Computed values

| compound | space group | method | calculated bandgap energy [eV] | measured |
|---|---|---|---|---|
| LiNiCr4S8 | F-43m, No. 216 | HSE06 | 0.00 | - |
| Zr2TaTc2C3 | I4/mmm, No. 139 | r2SCAN | 0.00 | - |
| MnF3 | C2/c | r2SCAN+U | 0.72 | - |
| NaLi4Sc6Cr3O6(CO3)10 | P1, No. 1 | r2SCAN | 2.40 | - |
| SnGeS3 | C2/m | HSE06 | 2.38 | SnGeS3 (P21/c): band gap 2.23 eV |
| Cd2Os2O7 | Fd-3m, No. 227 | HSE06 | 1.56 | band gap 0.08 eV (pyrochlore, resistivity) |
| Yb2MnFeO6 | P2_1/c, No. 14 | r2SCAN | 0.00 | - |
| Ti2FeNi | Fm-3m, No. 225 | r2SCAN | 0.00 | - |
| Cs2Cm2O5 | Imma | r2SCAN | 0.00 | - |
| HgV2O6 | Pbcn | HSE06 | 3.41 | - |
| Sr3RuO5 | P6_3/mmc, No. 194 | r2SCAN | 0.00 | - |
| Y4FeTaO10 | Pm, No. 6 | r2SCAN+U | 1.77 | - |
| Ca2RuH6 | Fm-3m, No. 225 | HSE06 | 3.91 | - |
| SrCaGe2O6 | Pmn21 | r2SCANh | 2.96 | - |
| claudetite I (As2O3) | - | evGW0 | 6.35 | band gap 4.0 eV (monoclinic) |
| B2S3 | Cm, No. 8 | GW (G0W0 from HSE06) | 4.60 | B2S3 (phase not stated): band gap 3.7 eV |
| PtAlNbO6 | Pna21 | r2SCAN | 1.99 | - |
| Sr4S3 | I-43m, No. 217 | r2SCAN | 0.31 | - |
| CO2 | P2_12_12_1, No. 19 | HSE06 | 6.53 | - |
| Tl2CoF6 | F-43m, No. 216 | r2SCAN | 0.85 | - |
| La3MoO6 | C2/m, No. 12 | r2SCAN | 1.18 | - |
| Cs2BeCl4 | Pnma, No. 62 | r2SCAN0 | 8.01 | - |
| YCuTeS | P2_1/c, No. 14 | HSE06 | 1.15 | - |
| BaIr2O5 | P-1, No. 2 | r2SCANh | 1.08 | - |